Crystal & Space group & Case & lab value & Method & Remark & Result \\
\hline
ordered MgSb$_{1.25}$As$_{0.75}$ & P1 & - & - & r²SCAN & - & mean As–neighbor distance (4 nearest neighbors) 2.640 Å \\
RuRh3Al4 & P4/mmm & - & - & revTPSS & - & mean atomic volume 13.2 A^3/atom \\
ordered Rb$_{0.5}$K$_{1.5}$NaP & P3m1 & - & - & r²SCAN-L & - & mean atomic volume 31.1 A^3/atom \\
Cu2ZnSnSe4 & I-42m & -2.4% uniaxial strain along [110] & unstrained Cu2ZnSnSe4 (I-42m): volume = 22.93 Å³/atom (diffraction) & HSE & - & mean atomic volume 23.2 A^3/atom \\
SrFeOsO$_6$ & P312 & - & - & r²SCAN & - & ΔH$_f$ -1.72 eV/atom \\
MgYSn2 & P4/mmm & - & - & PET-MAD-S 1.6 (machine-learned potential) & without LO-TO splitting & top zone-centre optical mode 215 cm-1 \\
SrAl$_4$S$_7$ & C2/c & under uniaxial strain of +2% in the [010] direction & - & r²SCAN & - & static dielectric constant κ 9.1 \\
Ca$_2$FeO$_3$ & P$\bar{3}$m1 & - & - & r²SCAN & - & magnetization M 0.67 Bohr magnetons per atom \\
Ir$_2$Ni & P$\bar{3}$m1 & uniaxial ε_[11$\bar{2}$0] = +2%, ε$_⊥$ = 0 & - & MACE-MPA-0 (machine-learned potential) & - & lowest optical phonon frequency at Γ (imaginary shown as negative) 84.50 cm-1 \\
cesium alanate & F$\bar{4}$3m & - & - & HSE & - & mean atomic volume 21.8 A^3/atom \\
orthorhombic lanthanum scandate & Pnma & under biaxial strain of +0.8% in the (001) plane & unstrained LaScO3 (Pnma): volume = 13.31 Å³/atom (diffraction) & GGA-PBEsol & - & mean atomic volume 13.2 A^3/atom \\
Ni$_2$AuSn & Fm$\bar{3}$m & - & - & BEEF-vdW & - & elastic stiffness c44 59.68 GPa; ν (Hill average) 0.409 \\
Nb$_2$Pt & I4/mcm & under biaxial strain of +0.8% in the (001) plane & - & HSE & - & mean atomic volume 17.7 A^3/atom \\
GeSi$_8$C & R3m & lattice parameters set to SnSi$_8$C values & - & r²SCAN & - & average nearest-neighbor distance 2.260 Å; mean Ge-site bond distance (CN = 4) 2.386 Å \\
La$_3$Al$_2$ & Immm & - & - & rev-vdW-DF2 & doubtful: it includes the strain energy of another functional's geometry & ΔH$_f$ -0.33 eV/atom \\
KAgF6 & R-3m & - & - & GGA-PBEsol & - & K$_0$ 18 GPa \\
CdSnS$_2$ & C2/m & lattice parameters set to PbSnS$_2$ values & - & PET-OMat-S (machine-learned potential) & - & lowest optical phonon frequency at Γ (imaginary shown as negative) -97.96 cm-1 \\
ordered Mg$_{0.8}$Zn$_{0.2}$Se & R$\bar{3}$m & - & - & TASK & - & calculated min. direct gap 2.962 eV \\
Ba2SrH3O3Br3 & R3 & +1% uniaxial strain along [11-20] & - & r²SCAN & - & lowest optical phonon frequency at Γ (imaginary shown as negative) 42.23 cm-1; average high-frequency dielectric constant 3.026; mean long-wavelength refractive index 1.740 \\
ordered HgS$_{0.25}$Se$_{0.25}$Te$_{0.5}$ & I$\bar{4}$2m & under uniaxial strain of -2.4% in the [110] direction & - & GGA-PBEsol & - & E$_{strain}$ 2.322 meV per atom; uniaxial normal stress (compression negative) -1.011 GPa \\
LaPdAuZn & R3m & on the lattice of LaPdCuZn & - & r²SCAN & without LO-TO splitting & top zone-centre optical mode 206 cm-1 \\
PbGe$_3$Sn$_2$S$_2$Se$_4$ & Amm2 & - & - & HSE & doubtful: it includes the strain energy of another functional's geometry & mixing enthalpy with respect to I4mm Pb$_2$SnSSe$_2$ and I4mm Ge$_2$SnSSe$_2$ 0.626 meV per atom \\
Heusler VRu$_2$Si & - & under an applied pressure of 7.5 GPa & - & HISS & not the ground state & lowest optical phonon frequency at Γ (imaginary shown as negative) 276.7 cm-1 \\
HfZrSnS$_6$ & Cm & - & - & HSEsol+SOC & - & calculated E$_{gap}$ 1.38 eV \\
Cu2GeSSe2 & Cmc21 & +1.2% biaxial strain in the (010) plane & - & MACE-MPA-0 (machine-learned potential) & without LO-TO splitting & top zone-centre optical mode 287 cm-1 \\
Pd$_7$In & I4/mmm & - & - & r²SCAN & - & calculated E$_{gap}$ 0.00 eV \\
Mg$_6$Al$_2$N & Fm$\bar{3}$m & - & - & GGA-PBEsol & - & mean atomic volume 18.0 A^3/atom \\
ordered In$_{0.25}$Al$_{0.75}$N & Amm2 & - & - & GGA-PBEsol & - & mean atomic volume 11.6 A^3/atom \\
MgZn$_2$Se$_3$ & P6$_3$mc & - & - & r²SCAN & - & calculated E$_{gap}$ 2.16 eV \\
AlB3N4 & P-4m2 & at 6 GPa & - & r²SCAN & - & a 2.654 Å; cell parameter along the c axis 7.724 Å; ρ 3.523 g/cm³; average nearest-neighbor distance 1.617 Å; minimum first-shell distance around B 1.588 Å; longest B–neighbour distance in the first coordination sphere 1.597 Å \\
H$_4$NF & P$\bar{4}$3m & applied [110]–[001] shear of +1.5% & unstrained H4NF (P63mc): highest zone-centre phonon = 2876 cm⁻¹ (powder, Raman spectroscopy) & r²SCAN & without LO-TO splitting & top zone-centre optical mode 3166 cm-1 \\
Al$_7$PAs$_4$Sb$_2$ & R3m & - & - & r²SCAN & doubtful: two programs disagree under PBEsol & cell parameter along the c axis 70.37 Å \\